DFT results

1. BaMnWO6 (space group P312), +2% uniaxial strain along [11-20]: rMGGAC (remark: doubtful: the run may have ended in a false, metastable or unconverged electronic or spin state) highest spin moment of any atom 2.906 μB
2. yttrium chromite (space group R-3c): r2SCAN (remark: not the ground state) highest spin moment of any atom 2.372 μB; vs experiment: YCrO3 (orthorhombic perovskite, Pnma): ordered moment = 3 μB (for Cr, neutron diffraction)
3. α-AuO2F6, at 2 GPa: vdW-DF-C09 highest spin moment of any atom 0.504 μB
4. defect chalcopyrite manganese thiogallate: mBJ highest spin moment of any atom 4.308 μB
5. TbTlSe2 (space group R-3m): HSE06 highest spin moment of any atom 6.009 μB
6. Cs2KMoBr4F2 (space group I4/mmm): HSE06 (remark: doubtful: two programs disagree under PBEsol) highest spin moment of any atom 1.887 μB
7. NiC2N2SeS (space group Cm): r²SCAN+SOC highest spin moment of any atom 1.436 μB, maximum absolute local orbital moment 0.072 μB
8. L12 MnNi3 (space group Pm-3m), +2% uniaxial strain along [001], other dimensions held: HISS highest spin moment of any atom 4.085 μB; vs experiment: unstrained MnNi3 (Pm-3m): ordered moment = 3.5 μB (for Mn, neutron diffraction)
9. Cs2MoF5 (space group P4/mmm), -0.75% biaxial strain in the (001) plane: r²SCAN+D3(BJ)-ATM (remark: not the ground state) highest spin moment of any atom 1.939 μB, strain energy 0.305 meV per atom, mean in-plane stress (negative in compression) -0.294 GPa
10. bismuth chromite (space group R3c): LAK highest spin moment of any atom 2.794 μB; vs experiment: BiCrO3 (monoclinic distorted perovskite, C2/c): ordered moment = 2.55 μB (powder, for Cr, neutron diffraction)
11. Mn3HgTe4 (space group R3m): LDA (remark: not the ground state) highest spin moment of any atom 4.610 μB
12. Mn2SnS4 (space group Cmmm), +1.5% shear strain between [010] and [100]: AM05 highest spin moment of any atom 4.184 μB